Computed values

BiSbTe5 [No. 8], uniaxially strained by -3% along [010] by rVV10 => volume 37.0 Å³ per atom
Sc4Co [No. 87] by BLYP (remark: doubtful: it includes the strain energy of another functional's geometry) => energy of formation -0.19 eV per atom
Ta2CO [No. 164] by OFR2 => density of states within about 0.2 eV of the Fermi level 0.363 states/eV per atom
In3GaAsPSb2 [No. 8], ε_biax = -1.5% in the (001) plane by mBJ => computed band gap 0.17 eV
Mo3S3SeTe2 [Cm] by r2SCAN+D3(BJ) => energy of formation -0.73 eV per atom
cubic lithium antimonide, (001)-plane biaxial strain: +3%, cell clamped out of plane by GGA-PBEsol => computed band gap 0.60 eV [measured: unstrained Li3Sb (β, Fm-3m): band gap 1.25 eV]
Ta3Ni [No. 123] by OFR2 => density of states within about 0.2 eV of the Fermi level 1.001 states/eV per atom, mean Fermi velocity 3.728 10⁵ m/s
AgCu5 [No. 123] by DFT-LDA => density of states within about 0.2 eV of the Fermi level 0.289 states/eV per atom
TiMo2TaSi4 [No. 25] by HSE06 hybrid DFT => computed band gap 0.00 eV
MoPtNi2 [No. 139] by HSE06 hybrid DFT => computed band gap 0.00 eV
MgCd3Zn3Se7 [No. 160] by r2SCAN meta-GGA => volume 25.8 Å³ per atom
ScSbNi2O6 [No. 146], ε_biax = -1.5% in the (11-20) plane by PBEsol+SOC (remark: not the ground state) => net moment 0.40 μB per atom
rhombohedral LaAlO3 [R-3c], +1.6% biaxial strain in the (10-10) plane by GGA-PBEsol (remark: doubtful: a label or description may not fit the structure that was computed) => lattice thermal conductivity across the c axis at 300 K 8.094 W/(m K), lattice thermal conductivity along the c axis at 300 K 7.884 W/(m K) [measured: unstrained LaAlO3 (R-3c): thermal conductivity 11.5 W/(m K) (295 K, dc heated bar), thermal conductivity 9 W/(m K) (295 K)]
α-cristobalite silica [No. 92], ε_biax = +0.5% in the (001) plane by GW (G0W0 from HSE06) => computed band gap 9.13 eV [measured: unstrained SiO2 (amorphous): band gap 8.9 eV (approximate)]
Ti2MoNi [No. 123] by GGA-PBEsol => computed band gap 0.00 eV
MnPd2Cu [No. 225] by MACE-MPA-0 (machine-learned potential) => lowest optical phonon at the zone centre (negative if imaginary) 141.7 cm⁻¹
MgZnSi2Sb4 [No. 82] by GGA-PBEsol => hole mass (harmonic mean over directions) 0.108 m_e, shear modulus (Hill average) 24.27 GPa, Young's modulus (Hill average) 62.88 GPa, elastic constant C11 74.67 GPa, elastic constant C12 39.01 GPa, elastic constant C13 40.78 GPa
Hf2CrMn3 [No. 166], uniaxially strained by +0.75% along [1-100] by GGA-PBEsol => net moment 0.32 μB per atom
InAl5P4Bi2 [No. 156] by PBEsol+D3(BJ) (remark: doubtful: it includes the strain energy of another functional's geometry) => energy of formation -0.14 eV per atom
Ba3P2O8 [No. 166] by GGA-PBEsol => volume 14.4 Å³ per atom [measured: volume 14.64 Å³/atom (diffraction)]
GeSiC2 [P-6m2] by rev-vdW-DF2 (remark: without LO-TO splitting) => top optical phonon 910 cm⁻¹
zinc peroxide [No. 205], ε_biax = +1% in the (110) plane by r2SCAN meta-GGA => lowest optical phonon at the zone centre (negative if imaginary) 129.6 cm⁻¹, mean electronic relative permittivity 3.797, long-wavelength refractive index (mean over directions) 1.949
wurtzite beryllium selenide [No. 186] by r2SCAN meta-GGA => computed band gap 3.72 eV [measured: BeSe (F-43m): band gap 4.2 eV]
MgVO3 [Cmcm], -1% uniaxial strain along [001] by rSCAN => largest spin moment on one atom 1.015 μB